First-principles data

Task: estimate the r²SCAN+D3(BJ)-ATM result for the (110) surface plane of La<sub>3</sub>AgO<sub>6</sub> (P2/m, No. 10) (6.4 Å thick film) (remark: doubtful: it includes the strain energy of another functional's geometry).
Answer: surface formation energy 0.9 J/m²

Task: estimate the DFT-HSE06 result for K<sub>2</sub>Rb<sub>3</sub>AuO<sub>2</sub>Te (Pmm2, No. 25).
Answer: Hill shear modulus 10.11 GPa, Young's modulus (Voigt–Reuss–Hill average) 26.29 GPa, mixing energy relative to K<sub>5</sub>AuO<sub>2</sub>Te and Rb<sub>5</sub>AuO<sub>2</sub>Te in the P4/mmm structure 7.817 meV/atom, Poisson's ratio (Hill) 0.300, polycrystalline longitudinal sound velocity 3.011 km/s and aggregate shear-wave velocity V<sub>S</sub> 1.610 km/s

Task: estimate the PET-OMAD-S+D3(BJ) (machine-learned potential) result for sulfur on the selenium site in rocksalt CdSe (on 1 of 27 sublattice sites).
Answer: energy of substitution -0.3 eV

Q: What does DFT-PBEsol give for a neutral vacant sulfur site (site 2 of 2) in Cd<sub>3</sub>S<sub>2</sub>Te (P6<sub>3</sub>mc, No. 186) (48-atom host supercell, chemical potentials taken from the elemental phases)?
A: The formation energy E<sub>f</sub> is 2.7 eV.

Q: What does MACE-MPA-0 (machine-learned potential) give for TiNb<sub>4</sub>C<sub>4</sub> (I4/m, No. 87) (remark: without LO-TO splitting)?
A: The top zone-centre optical mode is 708 cm⁻¹.

Task: estimate the PBEsol+D3(BJ) result for the (100) surface plane of LiSrBi (P4/nmm, No. 129) (7.2 Å thick film) (remark: doubtful: it includes the strain energy of another functional's geometry).
Answer: surface formation energy 1.0 J/m²

Q: What does DFT-HSE06 give for the (100) surface plane of Ir<sub>4</sub>Co<sub>5</sub> (I4/mmm, No. 139) (7.7 Å thick film) (remark: doubtful: the run may have ended in a false, metastable or unconverged electronic or spin state)?
A: The workfunction is 4.5 eV.

Task: estimate the MACE-MPA-0+D3(BJ) (machine-learned potential) result for zinc on the mercury site in CdHg<sub>2</sub>S<sub>3</sub> (C2, No. 5) (on 1 of 8 sublattice sites).
Answer: energy of substitution -0.6 eV

Task: estimate the rev-vdW-DF2 result for neutral interstitial palladium in PtPdSn<sub>4</sub> (P4/mmm, No. 123) (24-atom host supercell).
Answer: N(E) within ~0.4 eV of E<sub>F</sub> 0.429 states/eV per atom

Q: What does rVV10 give for the (0001) surface plane of Pd<sub>3</sub>In (P6<sub>3</sub>/mmc, No. 194) (9.1 Å thick film) (remark: doubtful: it includes the strain energy of another functional's geometry)?
A: The surface formation energy is 1.4 J/m².

Task: estimate the DFT-PBEsol result for MgAg<sub>2</sub>Ga<sub>5</sub> (Pbam, No. 55).
Answer: N(E) within ~0.4 eV of E<sub>F</sub> 0.344 states/eV per atom

Task: estimate the EAM (force field) result for CoPd3Ni4 (I4/mmm) (remark: without LO-TO splitting).
Answer: top zone-centre optical mode 266 cm⁻¹

Task: estimate the DFT-r2SCAN result for the (010) surface plane of HfSn<sub>2</sub>GeO<sub>8</sub> (Immm, No. 71) (10.0 Å thick film).
Answer: surface formation energy 1.2 J/m²

Task: estimate the DFT-r2SCAN result for substitutional titanium (site 2 of 2) in 4H-Ge (on 1 of 32 sublattice sites).
Answer: energy of substitution 1.3 eV

Task: estimate the DFT-HSE06 result for rocksalt ThN (remark: doubtful: it includes the strain energy of another functional's geometry).
Answer: formation energy per atom -1.6 eV/atom
Experimentally, it has a formation enthalpy of -93.5 kcal/mol (single crystal, 298 K).

Q: What does DFT-HSE06 give for a neutral oxygen interstitial defect in Ta<sub>8</sub>Nb (I4/mmm, No. 139) (27-atom cell, Nb-rich growth conditions) (remark: doubtful: it includes the strain energy of another functional's geometry)?
A: The formation energy E<sub>f</sub> is -4.4 eV.

Task: estimate the DFT-HSE06 result for the (001) surface of LuPO4 (I41/a) (11.0 Å film).
Answer: calculated E<sub>g</sub> 6.7 eV
When bulk LuPO4 (I41/amd) is measured, the band gap is 8.27 eV (approximate).

Task: estimate the HISS result for a neutral tellurium-on-hafnium antisite defect in HfTiSe<sub>3</sub>Te (P2<sub>1</sub>/m, No. 11) (24-atom host supercell).
Answer: N(E) within ~0.4 eV of E<sub>F</sub> 0.143 states/eV per atom

Q: What does r²SCAN+D4 give for a neutral sulfur-on-silver antisite defect in RbAgZnS<sub>2</sub> (Cmme, No. 67) (40-atom host supercell)?
A: The calculated largest E<sub>g</sub> near the Fermi energy is 2.310 eV and the calculated gap between the highest occupied and lowest unoccupied levels is 0.000 eV.
Experimentally, undoped RbAgZnS2 (alloy, I4/mmm) has a band gap of 2.05 eV (UV-vis diffuse reflectance).

Task: estimate the HSEsol result for Zr<sub>5</sub>RuCo<sub>4</sub> (P4/mmm, No. 123).
Answer: calculated E<sub>g</sub> 0.0 eV

Task: estimate the DFT-PBEsol result for the (100) surface of FeIr2Pt (I-4m2) (5.7 Å film).
Answer: N(E) within ~0.2 eV of E<sub>F</sub> 1.368 states/eV per atom, spin polarization near the Fermi level -6.44 % and highest spin magnetic moment among all atomic sites 3.076 μ_B

Q: What does DFT (LDA) give for the (100) surface plane of Tl<sub>2</sub>CdGeS<sub>4</sub> (I-42m, No. 121) (3.8 Å thick film)?
A: The electron affinity χ is 4.9 eV.

Task: estimate the DFT-PBEsol result for Ti2WRu (P4/mmm).
Answer: N(E) within ~0.2 eV of E<sub>F</sub> 0.754 states/eV per atom, Fermi velocity averaged over the Fermi surface 5.173 10⁵ m/s, Hill shear modulus 93.12 GPa, Young's modulus (Voigt–Reuss–Hill average) 244.7 GPa, elastic stiffness coefficient c<sub>11</sub> 347.3 GPa and elastic stiffness coefficient c<sub>12</sub> 166.8 GPa

Task: estimate the DFT-PBEsol result for Mg<sub>2</sub>Au<sub>2</sub>Ag (P4/mbm, No. 127).
Answer: V/N 18 Å³ per atom